First-principles data

DFT-r2SCAN run on wurtzite gallium arsenide, S_As defect, on 1 of 24 sublattice sites finished: a = 4.004 Å, lattice constant c = 6.575 Å, average of the 4 shortest interatomic distances from the doping site = 2.484 Å, relative change in mean atomic volume = 0.413 %
DFT-r2SCAN run on Ba1 Ca1 Cd1 Sb2 (Cmc21, no. 36) finished: a = 4.754 Å, lattice parameter b = 18.82 Å, lattice constant c = 7.481 Å
DFT-r2SCAN run on dicopper tin trisulfide (Cu2SnS3) (Cmc21, no. 36) finished: a = 11.44 Å, lattice parameter b = 6.618 Å, lattice constant c = 6.337 Å, density ρ = 4.736 g/cm^3, nearest-neighbor distance averaged over all atoms = 2.314 Å, shortest interatomic distance = 2.292 Å; vs expt.: a = 11.457, b = 6.627, c = 6.322 Å (laboratory powder XRD, on the paper's own axes); Cu2SnS3 (ZnS type, F-43m): density = 4.74 g/cm³ (directly measured, not X-ray)
DFT-r2SCAN run on Heusler FeCo2Ge (Fm-3m, no. 225), In_Ge defect, on 1 of 8 sublattice sites finished: a = 5.731 Å, average of the 8 shortest interatomic distances from the doping site = 2.562 Å, relative change in mean atomic volume = 1.422 %
DFT-PBEsol run on Ge3 S2 Sn1 Te2 (Pm, no. 6), Al_Ge defect (next to 1 S), on 1 of 12 sublattice sites finished: a = 6.040 Å, lattice parameter b = 4.068 Å, lattice constant c = 7.991 Å, average distance from the impurity site to its closest neighbour = 2.422 Å, relative change in mean atomic volume = -1.732 %
DFT-r2SCAN run on Ga2 N1 P1 (Cm, no. 8) finished: a = 12.95 Å, lattice parameter b = 3.527 Å, lattice constant c = 6.087 Å
DFT-PBEsol run on rhombohedral potassium niobate, Ni_Nb defect, x_Ni = 11.1% finished: a = 5.596 Å, lattice constant c = 6.854 Å, average of the 6 shortest interatomic distances from the doping site = 1.909 Å, relative change in mean atomic volume = -3.495 %
DFT-r2SCAN run on WAlO4 (C2/m), Rh substituting for Al, 1 in 6 finished: a = 9.156 Å, lattice parameter b = 5.752 Å, lattice constant c = 4.582 Å, average of the 6 shortest interatomic distances from the doping site = 1.997 Å, relative change in mean atomic volume = 1.519 %
DFT-r2SCAN run on Co35 Sb1 (P-6m2, no. 187) finished: a = 7.469 Å, lattice constant c = 8.104 Å
DFT-r2SCAN run on As3 B2 In3 P2 (Cm, no. 8), Sb_P defect (3-fold site), on 1 of 6 sublattice sites finished: a = 20.79 Å, lattice parameter b = 3.860 Å, lattice constant c = 5.460 Å, average of the 3 shortest interatomic distances from the doping site = 2.402 Å, relative change in mean atomic volume = 2.709 %
DFT-HSE06 run on theta-aluminum oxide, Rh_Al defect (6-fold site), on 1 of 24 sublattice sites finished: a = 11.84 Å, lattice parameter b = 2.920 Å, lattice constant c = 5.623 Å, average of the 6 shortest interatomic distances from the doping site = 2.021 Å, relative change in mean atomic volume = 0.997 %
DFT-r2SCAN run on orthorhombic platinum silicide, W_Pt defect, on 1 of 16 sublattice sites finished: a = 5.603 Å, lattice parameter b = 3.567 Å, lattice constant c = 6.028 Å, average of the 10 shortest interatomic distances from the doping site = 2.679 Å, relative change in mean atomic volume = -0.125 %
DFT-r2SCAN run on CuAu-ordered copper indium sulfide (P-4m2, no. 115), Ge_S defect, on 1 of 16 sublattice sites finished: a = 3.934 Å, lattice constant c = 5.546 Å, average of the 4 shortest interatomic distances from the doping site = 2.518 Å, relative change in mean atomic volume = 1.145 %
DFT-r2SCAN run on Ge1 Si3 (P3m1, no. 156) finished: a = 3.868 Å, lattice constant c = 12.78 Å
DFT-PBEsol run on Ce2CuO4 (I4/mmm) finished: a = 3.923 Å, lattice constant c = 11.74 Å, density ρ = 7.497 g/cm^3, nearest-neighbor distance averaged over all atoms = 2.171 Å, mean Ce–neighbor distance (4 nearest neighbors) = 2.328 Å
DFT-r2SCAN run on Ca1 Cu2 Ni3 (P6/mmm, no. 191) finished: a = 4.907 Å, lattice constant c = 3.952 Å